Computed values

1. FrK2Hg3Sb2 (R-3m): MS1 density of states within about 0.2 eV of the Fermi level 0.927 states/eV per atom
2. C5H8N4O4 (Cc), at 2 GPa: HSE06+D3(BJ) computed smallest direct gap 4.844 eV, hole mass (harmonic mean over directions) 2.836 m_e
3. Mn2Pd3Au3 (Pmmm): r²SCAN+SOC density of states within about 0.2 eV of the Fermi level 0.206 states/eV per atom, largest spin moment on one atom 4.196 μB, largest orbital moment on one atom, in size 0.020 μB
4. trigonal Se (P3121): rev-vdW-DF2 (remark: doubtful: it relaxed to a cell whose proportions differ from the given one's by over 8%) hole mass (harmonic mean over directions) 0.251 m_e, median energy of the optical transitions 2.289 eV; vs expt.: hole mass = 1.4 m_e (trigonal, density-of-states)
5. CdZn5Se4Te2 (P31m), +1.6% biaxial strain in the (0001) plane: r²SCAN mean electron effective mass 0.12 m_e
6. 2H-WTe2: TM onset of strong absorption (10 per μm) 1.414 eV, reflectance at 589 nm 45.06 %, refractive index at 589 nm 4.638, extinction coefficient at 589 nm 1.408, refractive index at 193 nm 1.602, extinction coefficient at 193 nm 1.914
7. Pd2Ni3GeSi3 (Amm2): r²SCAN longest distance from Ge to its first shell of neighbours 2.790 Å
8. Sn2Cd3S3Se2 (R3m): HSE computed band gap 0.96 eV
9. Mg3V2O8 (Cmce): PET-OMat-S (machine-learned potential) volume 11.5 Å³/atom
10. VPdCoNi (Pmmm): GGA-PBEsol formation energy -0.16 eV/atom
11. C12H12N2Te2 (P-1): HSE06+D3 computed band gap 2.26 eV
12. Co2PtNi3 (R-3m): PBEsol+DMFT computed band gap 0.00 eV
13. BaYZn2Ga2 (P-3m1): MS1 density of states within about 0.2 eV of the Fermi level 0.418 states/eV per atom
14. Zn2SnPbW2O12 (P-3): PET-MAD-S 1.6 (machine-learned potential) volume 11.5 Å³/atom
15. BaCa2Zn2MgCd (R3m): SG4 density of states within about 0.2 eV of the Fermi level 0.870 states/eV per atom
16. In2ZrC (P63/mmc): HSE formation energy 0.74 eV/atom
17. ZrIr2Pt (P4/mmm): GGA-PBEsol bulk modulus 285 GPa
18. Ga5AlN2As4 (Cm): PET-OMAD-S (machine-learned potential) lowest optical phonon at the zone centre (negative if imaginary) 59.67 cm⁻¹
19. BaCaGeS4 (P21/m): DSH onset of strong absorption (10 per μm) 5.204 eV, reflectance at 589 nm 13.52 %, refractive index at 589 nm 2.163, extinction coefficient at 589 nm 0.000, refractive index at 193 nm 3.088, extinction coefficient at 193 nm 0.792
20. SnGe12Pb3 (Pm): GGA-PBEsol formation energy 0.13 eV/atom
21. alpha-Ti (P63/mmc), -0.5% biaxial strain in the (11-20) plane: spline MEAM (force field) volume 17.3 Å³/atom; vs expt.: unstrained Ti (P63/mmc): volume = 17.64 Å³/atom (diffraction)
22. K2FeF5 (P4/mmm): GGA-PBEsol volume 17.2 Å³/atom; vs expt.: K2FeF5 (C2/m): volume = 15.10 Å³/atom (296 K, diffraction)
23. MgCd3SeSTe2 (Cm): GGA-PBEsol formation energy -0.63 eV/atom
24. Mo3Cr2 (P4/mmm), +2.4% uniaxial strain parallel to [001]: DFT-LDA density of states within about 0.2 eV of the Fermi level 0.697 states/eV per atom
25. Zr6Co4Si3Ge3 (Amm2): r²SCAN density 7.101 g/cm³, mean distance to the nearest neighbour 2.472 Å, lattice constant a 13.00 Å, lattice constant b 3.863 Å, lattice constant c 10.11 Å, mean distance from the Zr site to its first shell of neighbours 3.073 Å
26. BaTiS4 (C2/c): GLLB-SC computed smallest direct gap 2.630 eV
27. Zr4Co3NiSi4 (I-42m), (001) biaxial strain, ε = +1.5%: GGA-PBEsol density of states within about 0.4 eV of the Fermi level 1.155 states/eV per atom, energy relative to the unstrained cell 5.777 meV/atom, mean in-plane stress, positive in tension 3.970 GPa
28. SnSi5N8 (F-43m): SevenNet-0+D3(BJ) (machine-learned potential) bulk modulus 307 GPa
29. MnAl3 (P42/mnm): BLYP density of states within about 0.4 eV of the Fermi level 0.361 states/eV per atom, spin polarisation near the Fermi level 18.48 %, largest spin moment on one atom 0.930 μB
30. Ti2Au2C (R-3m): HSE density of states within about 0.2 eV of the Fermi level 0.289 states/eV per atom, shear modulus (Hill average) 70.30 GPa, Young's modulus (Hill average) 183.4 GPa, elastic constant C11 261.9 GPa, elastic constant C12 99.71 GPa, elastic constant C13 105.0 GPa
31. Y6WS12 (R-3), (0001) biaxial strain, ε = -0.8%: HSE computed band gap 1.27 eV
32. Zr2HgSn (P4/mmm): PET-OMat-S (machine-learned potential) bulk modulus 100 GPa